{"formula": "Mg3OSe2", "sg": "Immm", "xc": "DFT-HSE06", "calculated direct gap E_g,dir [eV]": 2.214, "median of the optical transition energies [eV]": 7.484}
{"formula": "C14H24N2NiO15P4", "sg": "#15", "case": "under 1.5 GPa", "xc": "r2SCAN+rVV10", "remark": "without LO-TO splitting", "ω_max(Γ) [cm⁻¹]": 3384}
{"formula": "Ga5As2Sb3", "sg": "I-4m2", "case": "+2.4% uniaxial strain along [110]", "xc": "DFT-HSE06", "calculated direct gap E_g,dir [eV]": 0.635, "E(ε) − E(0) [meV atom⁻¹]": 3.307, "uniaxial stress σ (positive in tension) [GPa]": 1.827}
{"formula": "Ag2CuAu9", "sg": "C2/m", "case": "+1.5% biaxial strain in the (100) plane", "xc": "EAM (force field)", "volume per atom [Å³/atom]": 16.7}
{"formula": "Fe3NiSi4", "sg": "R3", "xc": "SevenNet-l3i5 (machine-learned potential)", "volume per atom [Å³/atom]": 11.1}
{"formula": "SrMgAg5", "sg": "#119", "xc": "DFT-PBEsol", "frequency of the lowest Γ-point optical mode (negative values denote imaginary frequencies) [cm⁻¹]": 66.69}
{"formula": "TlSiP", "sg": "#160", "xc": "optB88-vdW", "remark": "without LO-TO splitting", "ω_max(Γ) [cm⁻¹]": 437}
{"formula": "Mg2SiSe4", "sg": "Fd-3m", "xc": "optPBE-vdW", "remark": "doubtful: the gap is so narrow that the bands may be crossed or inverted", "calculated direct gap E_g,dir [eV]": 0.019}
{"formula": "InGa2AlSb4", "sg": "I-4", "xc": "DFT (LDA)", "reciprocal of the direction-averaged inverse hole effective mass [m0]": 0.062}
{"formula": "trigonal selenium", "sg": "#152", "case": "+0.75% shear deformation between [0001] and [1-100]", "measured": "unstrained Se (hexagonal selenium, P3121): band gap 1.8 eV (quoted experimental value)", "xc": "HSE06+D3", "calculated bandgap energy [eV]": 2.10}
{"formula": "BaCuAlF6", "sg": "P312", "case": "at 1.5 GPa", "xc": "PBEsol+D3(BJ)", "calculated direct gap E_g,dir [eV]": 1.138}
{"formula": "Pd2GaPb3", "sg": "Fmm2", "xc": "optPBE-vdW", "volume per atom [Å³/atom]": 23.0}
{"formula": "potassium uranate (K2UO4)", "sg": "#139", "case": "(100) plane strained biaxially by +3%, remaining dimensions unchanged", "xc": "DFT-PBEsol", "calculated bandgap energy [eV]": 2.00}
{"formula": "Ta4SnC2As", "sg": "#187", "xc": "DFT-HSE06", "volume per atom [Å³/atom]": 14.8}
{"formula": "Nb4W5", "sg": "#164", "xc": "WC", "DOS near E_F (about ±0.2 eV) [states/eV per atom]": 0.523}
{"formula": "Ba3NaMg4", "sg": "#123", "xc": "DFT-PBEsol", "volume per atom [Å³/atom]": 36.5}